First-principles data

Zn₃Sb₂P₄ in P4̄3m, no. 215 by PBE (remark: doubtful) -> density of states within about 0.2 eV of the Fermi level 0.180 states/eV per atom
SnGe₂Se₂Te in P3̄m1, no. 164 by RPBE (remark: doubtful: it includes the strain energy of another functional's geometry) -> energy of formation -0.2 eV/atom
ordered Sn₀.₅Si₀.₅O₂ in Cmmm, no. 65, +3% isotropic strain within the (001) plane by CHGNet 0.3.0 (machine-learned potential) -> volume 11 Å³/atom
rhombohedral Sb in R3̄m, no. 166, +1.5% isotropic strain within the (112̄0) plane by PBEsol (remark: doubtful: the k-mesh, or the interpolation on it, may be too coarse) -> density of states within about 0.2 eV of the Fermi level 0.075 states/eV per atom
ordered In₀.₅Ga₀.₅As in R3m, no. 160, -3% isotropic strain within the (0001) plane by PBE -> strain normal to the (0001) plane 1.579 %
ordered Cd₀.₂₅Zn₀.₇₅O in Cm, no. 8, under 12 GPa by HSE06@PBE -> calculated band gap 2.0 eV; vs experimental value: Cd0.25Zn0.75O (alloy, P63mc): band gap 2.46 eV (film, near-band-edge luminescence)
CdZn2Te3 in I-4m2, +1.5% shear strain between [001] and [110] by PBE -> lowest optical phonon at the zone centre (negative if imaginary) 40.11 cm⁻¹
AlAuAsCl in R3m, no. 160 by HSE06 -> calculated smallest direct gap 1.797 eV
nevskite (BiSe), +1.5% isotropic strain within the (0001) plane by PBE+D3(BJ) -> lattice constant a 4.280 Å, lattice constant c 22.21 Å, density 8.140 g/cm³, mean distance to the nearest neighbour 2.945 Å, shortest distance from Se to its first shell of neighbours 2.882 Å, longest distance from Se to its first shell of neighbours 3.100 Å; vs experimental value: unstrained BiSe (P-3m1): a = 5.99 Å (298 K); unstrained BiSe (nevskite, P-3m1): density 8.31 g/cm³ (from X-ray cell)
TiTaGe2 in Cmmm by revPBE (remark: doubtful: it includes the strain energy of another functional's geometry) -> energy of formation -0.2 eV/atom
ordered Mg₂Sn₀.₅Si₀.₅O₄ in F4̄3m, no. 216, (001)-plane biaxial strain: +3%, cell clamped out of plane by PBE0@PBE -> calculated smallest direct gap 5.060 eV
L11 PtCo by PBE -> energy of formation 0.0 eV/atom; vs experimental value: PtCo (P4/mmm): formation enthalpy -0.13 eV/atom (thermochemical compilation)
NbTaAgLiO₆ in R3, no. 146 by SevenNet-0 (machine-learned potential) (remark: without LO-TO splitting) -> top optical phonon 876 cm-1
VLaCa₂O₆ in P2₁/c, no. 14 by PBE+U -> largest spin moment on one atom 0.000 μB
HfMnRbF₇ in Cmcm, no. 63 by PBE+U -> energy of formation -3.7 eV/atom
Rb2BrI in P4/mmm by PBE -> energy of formation -1.7 eV/atom
RhAl in Pm-3m, on the lattice of NiAl by PBE -> elastic constant C44 161.3 GPa, Poisson's ratio (Hill average) 0.311, longitudinal speed of sound in a polycrystal 7.460 km/s, transverse speed of sound in a polycrystal 3.907 km/s, elastic Debye temperature 566.5 K
cubic Na₂S, +0.8% isotropic strain within the (001) plane by HSE06@PBE -> calculated smallest direct gap 3.331 eV
Ta2O5 in Pmmn, -0.5% biaxial strain in the (001) plane by PBE -> longest distance from O to its first shell of neighbours 2.210 Å, strain normal to the (001) plane 0.284 %
Al₂W in Cmmm, no. 65 by RPBE -> volume 15 Å³/atom
InCu in Pm3̄m, no. 221 by optB88-vdW -> density of states within about 0.2 eV of the Fermi level 0.393 states/eV per atom, mean Fermi velocity 11.18 10⁵ m/s
AlB₃N₄ in Pm, no. 6 by PBE0@PBE -> calculated band gap 4.9 eV
cubic spinel Rh₂CuO₄, +1.5% uniaxial strain parallel to [110] by AM05 -> largest spin moment on one atom 0.143 μB; vs experimental value: Rh2CuO4 (I41/amd): ordered moment 0.56 μB (for Cu, reduced by quantum fluctuations, at 4 K, by neutron diffraction, on a powder)
tetragonal rutile SnO₂, -1% isotropic strain within the (110) plane by LDA (remark: without LO-TO splitting) -> top optical phonon 768 cm-1; vs experimental value: unstrained SnO2 (rutile, P42/mnm): highest zone-centre phonon 777 cm⁻¹ (single crystal, B2g mode)